Sn₄Ge₃C₃ (Imm2, no. 44) by PBEsol -> density of states within about 0.2 eV of the Fermi level 0.251 states/eV per atom
HfVN₂ (P3m1, no. 156) by vdW-DF-cx (remark: doubtful: it includes the strain energy of another functional's geometry) -> formation energy -1.74 eV per atom
vacancy-ordered double perovskite Cs₂TeI₆ by PBEsol -> theoretical band gap 1.15 eV [measured: optical gap 1.59 eV (UV-vis reflectance)]
Cu₂NF (P4̄m2, no. 115), -0.8% (001) biaxial strain by PBE -> volume 12.0 Å³ per atom